r2SCAN+rVV10 predicts that Pt$_{3}$HgIn$_{2}$ in P$\bar{6}$m2, No. 187 has a formation energy from the elements of -0.4 eV/atom.
r2SCAN+rVV10 predicts that HgPdCl6 in P-31c has a formation energy from the elements of -0.6 eV/atom.
r²SCAN gives PtAu$_{2}$Al$_{6}$ in P$\bar{3}$m1, No. 164 a formation energy from the elements of -0.6 eV/atom.
r²SCAN predicts that Li2PdTl in F-43m has a formation energy from the elements of -0.4 eV/atom.
r²SCAN gives Ti$_{2}$Ag in I4/mmm, No. 139 a formation energy from the elements of 0.0 eV/atom. Experimentally, it has a formation enthalpy of -6.901 kJ/mol (powder, direct synthesis calorimetry).
r2SCAN+rVV10 gives LaScS3 in Pnma a formation energy from the elements of -2.4 eV/atom.
r²SCAN gives GeS$_{2}$ in Cmc2$_{1}$, No. 36 a formation energy from the elements of -0.4 eV/atom. When GeS2 (phase not stated) is measured, the formation enthalpy is -125.4 kJ/mol (298 K).
r²SCAN predicts that RbMg$_{2}$As$_{2}$H in P3m1, No. 156 has a formation energy from the elements of -0.6 eV/atom.